Calculated properties

Compound & Symmetry & System & experiment & Method & Bulk modulus [GPa] \\
\hline
CuZn2GaS4 & I-4 & - & - & r²SCAN & 82 \\
LaWN$_{3}$ & R3c, rhombohedral & - & - & r²SCAN & 182 \\
Li$_{2}$FeN$_{2}$ & Ibam, orthorhombic & spin-paired calculation & - & r²SCAN+rVV10 & 108 \\
Nb3GeN & Cmcm & - & - & r²SCAN & 226 \\
TaB$_{2}$ & P6$_{3}$/mmc, hexagonal & - & TaB2 (AlB2-type hexagonal, P6/mmm): bulk modulus 336.3 GPa (powder, equation of state from high-pressure X-ray diffraction) & r²SCAN & 295 \\
Ti$_{6}$AgAu & Pm-3, cubic & - & - & r²SCAN & 138 \\
ScCuSn & P6$_{3}$mc, hexagonal & - & - & GGA-PBE & 85 \\
CrMnOsAl & F-43m & - & - & r²SCAN & 171 \\
Cr3Si-type Mo$_{3}$Al & - & - & - & r²SCAN & 236 \\
Ti$_{2}$W$_{3}$Ru$_{3}$ & P4/mmm, tetragonal & - & - & r²SCAN & 270 \\
EuPdGe & P2$_{1}$/c, monoclinic & - & - & r²SCAN & 57 \\
EuBe$_{3}$O$_{4}$ & P-62c, hexagonal & - & - & GGA-PBE & 138 \\
FeNi$_{3}$B$_{2}$ & Fmm2, orthorhombic & - & - & r²SCAN & 257 \\
YCoH$_{6}$ & R-3m, rhombohedral & - & - & r²SCAN & 87 \\
CoO$_{2}$H & Pnnm, orthorhombic & - & - & GGA-PBE & 231 \\
U$_{2}$O$_{2}$Te & I4/mmm, tetragonal & - & - & r²SCAN & 76 \\
hexagonal CsNiF$_{3}$ & P6$_{3}$/mmc, hexagonal & - & - & r²SCAN+rVV10 & 34 \\
Ni$_{2}$PdF$_{6}$ & P-31m, trigonal & - & - & r²SCAN+rVV10 & 110 \\
CeCu3Os4O12 & Im-3 & - & - & r²SCAN+U & 240 \\
NaCoGeO$_{4}$ & P2/c, monoclinic & - & - & r²SCAN & 98 \\
K$_{3}$VSnAs$_{4}$ & P2$_{1}$, monoclinic & - & - & r²SCAN & 15 \\
Gd$_{2}$Ir$_{3}$PtSi$_{4}$ & P-4m2, tetragonal & - & - & r²SCAN & 178 \\
TiPO4 & I41/amd & - & TiPO4 (Cmcm): bulk modulus 72 GPa (single crystal, room-temperature X-ray diffraction under pressure) & r²SCAN & 169 \\
La$_{2}$YZr$_{2}$Si$_{4}$ & Pc, monoclinic & - & - & r²SCAN & 88 \\